We ran r2SCAN on Sc2IrGa [#123] and found that its worst-axis ρ_0λ is 14.1 ×10⁻¹⁶ Ω m².
We ran r2SCAN+rVV10 on Ba2BeP2 [#72] and found that its Ba 5p electron count per atom (filled states) is 5.9, its occupied Ba 5p band center relative to the valence band maximum is -13.31 eV, its P 3p electron count per atom (filled states) is 4.5 and its occupied P 3p band center relative to the valence band maximum is -1.77 eV.
We ran r2SCAN on CeRh2Si2 [I4/mmm] and found that its real part ε_1 of the complex permittivity for 633 nm light is -2.9 and its optical dielectric constant (imaginary part, 633 nm) is 19.
When Pd8P [#139] is calculated with r2SCAN, the ε_2^inter(0.5 eV) is 125, the ε_2^inter(0.75 eV) is 82, the ε_2^inter(1 eV) is 62, the ε_2^inter(1.25 eV) is 44, the ε_2^inter(1.5 eV) is 31 and the ε_2^inter(2 eV) is 20.
When CaCu4Ga [#187] is calculated with r2SCAN, the width of the hyperbolic frequency range is 0.00 eV and the average interband ε₂ between 800 and 2500 nm is 32.
We ran r2SCAN+rVV10 on HgGeSe [#31] (remark: elastically unstable) and found that its volumetric mass density is 7.41 g/cc.
When BaSr2UO6 [#7] is calculated with r2SCAN shifted to the HSE06 gap, the direct absorption onset at α = 1 μm⁻¹ is 4.29 eV, the calculated absorption onset energy minus bandgap is 0.13 eV, the direct absorption onset at α = 10 μm⁻¹ is 5.15 eV, the direct contribution to the absorption coefficient at 589 nm is 0.00 per μm and the ideal PCE at 0.5 μm absorber thickness (direct transitions only) is 0.0 %.
Measurements on C4H4O4Br2 (C2/c) find a volume of 13.24 Å³/atom (298 K, diffraction). We ran r2SCAN+rVV10 on C4H4O4Br2 [#15] and found that its V/N is 12.1 A^3/atom.
We ran r2SCAN+U on Rb3MgNi2F9 [#164] and found that its ⟨μ_spin(Ni)⟩ including induced moments is 2 μ_B.
When ScP [#194] is calculated with r2SCAN, the perceptual lightness L* is 70, the a* (CIELAB colour) is 1, the colour coordinate b* is 0.00 and the C* is 1.
When Cu2CdGeSe2S2 [#5] is calculated with r2SCAN, the slope of E_g versus pressure is 50.9 meV/GPa, the calculated dE_g/d ln V is -3.57 eV, the calculated dE_g^dir/d ln V is -3.57 eV and the bulk modulus of elasticity is 70.2 GPa.
We ran r2SCAN on VCrRuAl [#216] and found that its electronic DOS at the Fermi energy is 0.54 per eV per atom.